Simulation summary

rock-salt AlAs in Fm-3m; WC; density of states within about 0.4 eV of the Fermi level 0.374 states/eV per atom
NaYIr5Ag5 in No. 35, pressure: 12 GPa; r2SCAN+SOC; density of states within about 0.4 eV of the Fermi level 0.563 states/eV per atom
NbW3Se8 in No. 25, -3% biaxial strain parallel to (010), zero out-of-plane strain; DFT (r2SCAN) (remark: doubtful); density of states within about 0.4 eV of the Fermi level 0.275 states/eV per atom
Co3Al in No. 164, -3% axial strain along [11-20] at fixed cross-section; DFT-PBE; density of states within about 0.4 eV of the Fermi level 0.980 states/eV per atom; largest spin moment on one atom 1.702 μB; energy relative to the unstrained cell 10.25 meV/atom; uniaxial stress, positive in tension -10.07 GPa
YVSe2Te2 in No. 187; DFT (r2SCAN); density of states within about 0.4 eV of the Fermi level 0.558 states/eV per atom; largest spin moment on one atom 1.941 μB
Mo3Al8 in No. 12, -3% axial strain along [010] at fixed cross-section; DFT (r2SCAN); density of states within about 0.4 eV of the Fermi level 0.176 states/eV per atom; energy relative to the unstrained cell 12.20 meV/atom; uniaxial stress, positive in tension -8.870 GPa
Ni2MnIn in No. 123; DFT-PBEsol; density of states within about 0.4 eV of the Fermi level 0.719 states/eV per atom; spin polarisation near the Fermi level -19.32 %; largest spin moment on one atom 3.407 μB; vs measured: Ni2MnIn (Fm-3m): ordered moment 3.7 μB (for Mn, 15 K, XMCD)
RuPt3Ni4Si8 in No. 6; DFT (r2SCAN); density of states within about 0.4 eV of the Fermi level 0.276 states/eV per atom
MoReSn2S8 in No. 156, (0001) in-plane biaxial strain of +3%; DFT (LDA); density of states within about 0.4 eV of the Fermi level 0.249 states/eV per atom
Nb4CS3 in No. 156; PW91; density of states within about 0.4 eV of the Fermi level 0.653 states/eV per atom
MoSTe in No. 156, (0001) in-plane biaxial strain of +1.5%; LAK; density of states within about 0.4 eV of the Fermi level 0.113 states/eV per atom
TaNbN2 in No. 174, +3% axial strain along [0001] at fixed cross-section; PBE+rVV10L; density of states within about 0.4 eV of the Fermi level 0.140 states/eV per atom